ordered Hf0.25Zr0.75Se2 (No. 166), nanosheet, 1 layer / r2SCAN+D3(BJ) / IP: 5.96 eV
Ni-In-Sn compound Ni9InSn2 (No. 123), neutral tin monovacancy (V_Sn), 48-atom cell, from the pure elements / SOGGA (remark: doubtful: it includes the strain energy of another functional's geometry) / ΔEf: 4.21 eV
CrSi2 (Fddd), (010) surface, 9.5 Å film / LAK (remark: doubtful) / work function Φ: 4.59 eV [lab value: CrSi2 (C40, P6222): work function 3.9 eV]
InGa2BAs4 (Cm) / GGA-PBEsol / modulus of rigidity (Hill average): 41.77 GPa / isotropic Young's modulus in the Voigt–Reuss–Hill (VRH) scheme: 105.5 GPa / Hill-averaged Poisson ratio: 0.263 / Vickers hardness (empirical model): 6.308 GPa / vL (polycrystal): 4.891 km s⁻¹ / isotropic aggregate VS: 2.774 km s⁻¹
MgCu2-type ScAl2, silicon at the aluminum position (Si_Al), 1 in 16 / r²SCAN / substitutional energy: -0.01 eV
rubidium nickel oxide (Rb3NiO2) (No. 136) / r²SCAN / highest spin moment of any atom: 0.847 μB
Ba-Zn-Ga-Sn compound Ba2Zn3GaSn4 (No. 115) / r²SCAN / volume per atom: 26.0 A^3/atom
bct Sn (I4/mmm) / GGA-PBEsol / volume per atom: 26.3 A^3/atom [lab value: volume 29.51 Å³/atom (diffraction)]